We ran SevenNet-0 (machine-learned potential) on Sc5AlN6 [C2/m] and found that its V/N is 11.0 Å3/atom.
We ran r2SCAN meta-GGA on HgCdSeTe [P2221] and found that its V/N is 32.3 Å3/atom.
We ran PBE+U on SrMn3Ir4O12 [Im-3] and found that its V/N is 11.3 Å3/atom.
We ran r2SCAN+D3(BJ) on moschelite (HgI) [I4/mmm] and found that its V/N is 35.9 Å3/atom. In the lab, it shows a volume of 35.39 Å³/atom (diffraction).
When Mg2CdZn2O5 [R3m] (-2% [11-20] uniaxial strain) is calculated with SevenNet-0+D3(BJ) (machine-learned potential), the V/N is 12.8 Å3/atom.
We ran PBE+D3(BJ) on Hf4ZrSe10 [P-3m1] (-1.2% biaxial strain parallel to (0001)) and found that its V/N is 23.8 Å3/atom.
We ran DFT (PBE) on lead metasilicate [R32] and found that its V/N is 12.1 Å3/atom. As measured, PbSiO3 (P2/c) has a volume of 14.79 Å³/atom (diffraction).
We ran MACE-MPA-0 (machine-learned potential) on WTiV2Si4 [Pmm2] (-1.5% biaxial strain parallel to (100)) and found that its V/N is 13.7 Å3/atom.
When Ta2CSi [R-3m] is calculated with DFT (PBE), the V/N is 14.1 Å3/atom.
When double perovskite Cs2AgInF6 [Fm-3m] (-3% uniaxial strain along [001]) is calculated with MACE-MPA-0 (machine-learned potential), the V/N is 19.8 Å3/atom.
We ran PET-OMAD-S (machine-learned potential) on high quartz (silica) (-1% [11-20] uniaxial strain) and found that its V/N is 13.8 Å3/atom. In experiments on unstrained SiO2 (P6222), the volume is 13.23 Å³/atom (diffraction).
We ran SevenNet-l3i5+D3(BJ) (machine-learned potential) on anatase titanium dioxide [I41/amd] (at a pressure of 6 GPa) and found that its V/N is 11.1 Å3/atom. Experimentally, TiO2 (I41/amd) at ambient pressure has a volume of 11.36 Å³/atom (diffraction).
When Cd3Zn3S4Se2 [P3m1] (-3% biaxial strain parallel to (0001)) is calculated with DFT (PBE), the V/N is 23.3 Å3/atom.
We ran DFT (PBEsol) on niobium carbide [P-6m2] and found that its V/N is 11.3 Å3/atom. As measured, NbC (Fm-3m) has a volume of 11.16 Å³/atom (diffraction).
We ran DFT-LDA on FeNiB2 [Pmn21] (+1% biaxial strain parallel to (001)) and found that its V/N is 7.6 Å3/atom.
We ran DFT (PBEsol) on Ca2CuNiO6 [P4/mmm] and found that its V/N is 10.4 Å3/atom.